DFT results

| formula | symmetry | case | experimental value | theory | remark | result |
|---|---|---|---|---|---|---|
| Pd2CuSn4 | R-3m | -0.8% biaxial strain in the (10-10) plane | - | r2SCAN | - | a-axis length 4.327 Å; c-axis length 27.00 Å; ρ 8.627 g/cm³; mean NN distance 2.663 Å; distance from copper to the closest atom in its first coordination shell 2.576 Å; longest Cu–neighbour distance in the first coordination sphere 2.784 Å |
| dialuminum tritelluride (Al$_{2}$Te$_{3}$) | Imm2 | - | - | r2SCAN | - | V/N 32.7 Å^3/atom |
| Zn$_{3}$CdSe$_{3}$Te | P3m1 | - | - | HISS | - | calculated lowest direct bandgap 1.084 eV |
| SnZn$_{2}$SiAs$_{4}$ | I$\bar{4}$2m | - | - | r²SCAN+SOC | - | V/N 23.2 Å^3/atom |
| ZnAu$_{4}$In$_{3}$ | P4/mmm | - | - | PET-MAD-S 1.6 (machine-learned potential) | - | V/N 19.0 Å^3/atom |
| Mo$_{2}$SrSi$_{2}$C | P4/mmm | - | - | vdW-DF3-opt1 | doubtful: it includes the strain energy of another functional's geometry | heat of formation -0.34 eV per atom |
| Mo$_{2}$ZrWS$_{8}$ | P$\bar{6}$m2 | - | - | GFN1-xTB (tight binding) | doubtful: it relaxed to a cell whose proportions differ from the given one's by over 8% | calculated lowest direct bandgap 0.665 eV |
| dititanium nitride (Ti$_{2}$N) | P$\bar{3}$m1 | - | Ti2N (P42/mnm): density 4.91 g/cm³ (X-ray density) | r2SCAN | - | a-axis length 2.992 Å; c-axis length 4.778 Å; ρ 4.920 g/cm³; mean NN distance 2.089 Å; distance from nitrogen to the closest atom in its first coordination shell 2.089 Å; longest N–neighbour distance in the first coordination sphere 2.089 Å |
| Zn$_{5}$Mg | P$\bar{6}$m2 | cell parameters taken from MgAl$_{5}$ | - | mBEEF | - | N(E) within ~0.2 eV of E$_{F}$ 0.283 states/eV per atom |
| BiZn$_{4}$CsAs$_{2}$ | P4/mmm | uniaxially strained by +1% along [001] | - | HISS | without LO-TO splitting | highest phonon wavenumber at q = 0 (without LO–TO splitting) 224 cm^-1 |
| CoNi$_{3}$ | Pm$\bar{3}$m | cell parameters taken from Ni$_{3}$Sn | unstrained CoNi3 (alloy, Fm-3m): ordered moment 1.9 μB (for Co, neutron diffuse scattering) | WC | - | N(E) within ~0.2 eV of E$_{F}$ 1.831 states/eV per atom; ⟨v$_{F}$⟩ 1.903 10⁵ m/s; spin polarization near E$_{F}$ -82.81 %; maximum local spin moment 1.978 μB |
| Pb$_{2}$Ba$_{2}$As$_{2}$O | I4/mmm | - | - | SOGGA | - | N(E) within ~0.2 eV of E$_{F}$ 0.164 states/eV per atom |
| ScLiFr$_{2}$Br$_{2}$Cl$_{4}$ | I4/mmm | - | - | PBE0 | - | calculated E$_{gap}$ 5.65 eV |
| TaAsO | P2$_{1}$/c | - | - | LDA | doubtful: it includes the strain energy of another functional's geometry | heat of formation -1.44 eV per atom |
| Mo$_{2}$YLaN$_{6}$ | Amm2 | biaxially strained by -0.75% in the (010) plane | - | HISS | - | calculated E$_{gap}$ 1.96 eV |
| barium molybdate(VI) (BaMoO$_{4}$) | I4$_{1}$/amd | - | BaMoO4 (I41/a): volume 16.67 Å³/atom (298 K, diffraction) | r2SCAN | - | V/N 19.1 Å^3/atom |